DFT results

Within GGA-PBEsol, BaS (P63/mmc) is found to have a volume of 31.3 Å^3/atom. Experiment gives BaS (Fm-3m) a volume of 32.58 Å³/atom (diffraction).
TiGa7 (Fm-3m) ((001)-plane biaxial strain: +1%, cell clamped out of plane) was studied in HSEsol, where its density of states N(E) averaged over approximately E_F ± 0.2 eV equals 0.472 states/eV per atom, its elastic strain energy equals 1.914 meV atom⁻¹ and its direction-averaged in-plane stress σ_ip (positive for tension) equals 1.781 GPa.
VPt2S6 (R-3) (spins alternating (10-11) planes) was studied in r²SCAN, where its highest spin magnetic moment among all atomic sites equals 1.178 Bohr magnetons.
CoTe (P4/nmm) was studied in HSE, where its calculated E_gap equals 0.00 eV.
Within r²SCAN, TaTiPt10 (Pmmm) (remark: doubtful) is found to have a mass density of 19.58 g/cm3.
Sc3Cd2In (P4/mmm) (-1.2% biaxial strain in the (100) plane) was studied in PET-OMat-S (machine-learned potential), where its volume equals 22.3 Å^3/atom.
Within HSE, Co6Fe3Al2In (Immm) (-0.75% uniaxial strain along [100]) is found to have a net magnetic moment μ of 1.39 μB/atom.
Within optB88-vdW, BaSe2Mo2O11 (Cmc21) (remark: doubtful) is found to have a directional harmonic mean hole mass ⟨1/m_h*⟩⁻¹ of 4.739 m_e.